Crystal	Symmetry	System	Functional	Remark	Result	measured
Cd2SeTe	R3m, no. 160	neutral missing Cd atom (VCd) (next to 1 Se and 3 Te), 28-atom host supercell, chemical potentials taken from the elemental phases	r²SCAN	doubtful	formation energy 2.8 eV	-
vacancy-ordered double perovskite Rb2TeCl6(111) slab	-	film 18.3 angstroms in thickness	GGA-PBE	-	ionization energy 6.2 eV	-
MoW5(010) slab	Cmmm, no. 65	film 6.8 angstroms in thickness	GGA-PBEsol	-	work function 5.0 eV	-
SnSSe	P63mc, no. 186	-	PBE+D3(BJ)	-	volume 24 Å³ per atom	-
SiGe(100) slab	Imm2, no. 44	H-passivated thin film, t = 7.9 Å	GGA-PBE	-	electron affinity 3.3 eV	-
NaI	Fm-3m	(110) surface, 6.8 Å film	GGA-PBEsol	-	surface energy 0.2 J/m²	-
Sn3S4TeSe	P3m1, no. 156	-	HSE	-	calculated band gap 0.0 eV	-
HfNb3O8	R-3m	neutral Nb vacancy (site 2 of 2), 36-atom cell, from the pure elements	r²SCAN	-	formation energy 0.3 eV	-
NbTaC2(11-20) slab	P-6m2, no. 187	film 9.2 angstroms in thickness	SCAN	doubtful: it includes the strain energy of another functional's geometry	surface energy 2.4 J/m²	-
HfPbS3	Pnma, no. 62	-	GGA-PBE	-	lattice constant a 9.289 Å; lattice constant b 3.775 Å; lattice constant c 14.17 Å; density 6.442 g/cm³; mean distance to the nearest neighbour 2.574 Å; shortest distance between two atoms 2.507 Å	a = 8.988, b = 3.739, c = 13.924 Å (diffraction, on the paper's own axes), density = 6.84 g/cm³ (orthorhombic, X-ray density)
cubic Ti2C	-	-	GGA-PBE	-	formation energy -0.7 eV per atom	-
Mo4STe7	Pm, no. 6	atomically thin sheet, number of layers: 2	PBE+D3(BJ)	-	cleavage energy 0.6 J/m²	-